First-principles data

[GFN1-xTB (tight binding)] PbSe (space group No. 63), at 4 gigapascals (remark: doubtful: it relaxed to a cell whose proportions differ from the given one's by over 8%): volume per atom = 24.4 Å3/atom [measured: PbSe (Fm-3m) at ambient pressure: volume = 28.45 Å³/atom (120 K, diffraction)]
[LDA] Ga₂CS (space group No. 156): volume per atom = 15.4 Å3/atom
[LDA] CsI₃ (space group No. 139): volume per atom = 39.0 Å3/atom [measured: CsI3 (Pnma): volume = 47.45 Å³/atom (diffraction)]
[PBEsol] RbGaO₂ (space group No. 227), (001) in-plane biaxial strain of -1%: volume per atom = 18.2 Å3/atom
[PBE+rVV10L] ZrRu₃C (space group No. 221): volume per atom = 13.6 Å3/atom
[MACE-MPA-0 (machine-learned potential)] FeRuCo₃Ni₃ (space group No. 115): volume per atom = 11.5 Å3/atom
[PBEsol] ordered Hf₀.₅Zr₀.₅O₂ (space group No. 7): volume per atom = 11.5 Å3/atom
[PBEsol] Sb₃Te₄ (space group No. 176): volume per atom = 31.8 Å3/atom
[PBE] ordered W₀.₅Mo₀.₅ (space group No. 40), +1.2% [010] uniaxial strain: volume per atom = 16.3 Å3/atom
[PET-OMat-S (machine-learned potential)] Ga₃PAsSb (space group No. 156): volume per atom = 24.8 Å3/atom
[PET-OMAD-S (machine-learned potential)] NiCuAl (space group No. 156), (101̄0) in-plane biaxial strain of +1.2%: volume per atom = 12.2 Å3/atom
[PBE+D3(BJ)] NbWV₂S₈ (space group No. 187), NSP calculation: volume per atom = 17.2 Å3/atom
[PBE] Si₃As₄ (space group No. 220): volume per atom = 21.7 Å3/atom
[PBE] Ge₂SiC (space group No. 25), -2% [010] uniaxial strain: volume per atom = 16.2 Å3/atom
[LDA] Ba2ZrHfO6 (space group P4/mmm): volume per atom = 14.1 Å3/atom
[MACE-MPA-0 (machine-learned potential)] Bi₄PO₄Br (space group No. 12): volume per atom = 20.5 Å3/atom